Computed values

r2SCAN gives Ba3Sb2O6 [P-1] an ε_∞ of 3.83, an ionic dielectric constant of 13.2, an optical refractive index of 1.96, a birefringence magnitude of 0.054, an optical reflectivity at photon energies below E_g of 0.105 and a clamped-ion polarisability of 26.0 Å³ per formula unit.

r2SCAN gives Mn2ZrS4 [P4122] a F_vib(50 K) of 36 meV/atom, a F_vib(100 K) of 33 meV/atom, a F_vib(200 K) of 16 meV/atom, a F_vib(298 K) of -11 meV/atom, a F_vib(600 K) of -135 meV/atom and a F_vib(1000 K) of -360 meV/atom.

HSE06 + spin-orbit coupling gives BaAg2SiTe3Se [P1] a smallest eigenvalue of the σ/τ tensor at zero doping and 300 K of 1.7e-05 ×10¹⁸ per Ω m s, a smallest eigenvalue of the σ/τ tensor at zero doping and 600 K of 0.0094 ×10¹⁸ per Ω m s and a smallest eigenvalue of the σ/τ tensor at zero doping and 900 K of 0.098 ×10¹⁸ per Ω m s.

r2SCAN+U and HSE06 predicts that LaFeIrO6 [P312] has a static dielectric constant κ of 30.2.

r2SCAN gives Ca2Hf7O16 [R-3] (calculated at 600 K) a force from third-order IFCs as % of that from second-order IFCs at classical thermal displacements of 18, a percentage contribution of four-phonon processes to the scattering of heat-carrying phonons of 9 and a wave-like tunneling share of κ_L in percent of 32.

r2SCAN predicts that Na2TeO3 [P21/c] has a frequency of the strongest IR mode of 633 cm-1, an integrated intensity of the strongest infrared absorption band of 739 km/mol, a total infrared intensity of 2564 km/mol and a maximum polar-mode LO frequency ω_LO of 745 cm-1.

r2SCAN+U predicts that NaMnVO4 [Pnma] has a V/N of 12.4 Å³/atom. In experiments on NaMnVO4 (Pnma), the volume is 12.49 Å³/atom (293 K, diffraction).

r2SCAN+rVV10 and r2SCAN predicts that AgZn2AlTe4 [I-42m] has a maximum e_33 over all directions of 0.00 C/m², an effective d_33 along the optimum direction of 0.1 pC/N, a highest piezoelectric d constant for shear deformation of 1.5 pC/N, a magnitude of the hydrostatic piezoelectric coefficient d_h of 0.0 pC/N, a maximum longitudinal piezoelectric voltage coefficient g_33* of 1.0 mV m/N and a maximum piezoelectric coupling k² for the thickness mode of 0.0 %.